First-principles data

r²SCAN gives rutile GeO2 (space group P42/mnm) an electronic permittivity by r2SCAN of 4.05. Measurements on it find an electronic permittivity of 4.1 (in the basal plane).
r²SCAN gives monoclinic TlAg3S2 (space group C2/m, monoclinic) an electronic permittivity by r2SCAN of 9.54.
r²SCAN gives KScMo2O8 (space group P-3m1) an electronic permittivity by r2SCAN of 3.13.
r²SCAN gives monoclinic Tl2(OH)Cl (space group P2_1/m, monoclinic) an electronic permittivity by r2SCAN of 4.78.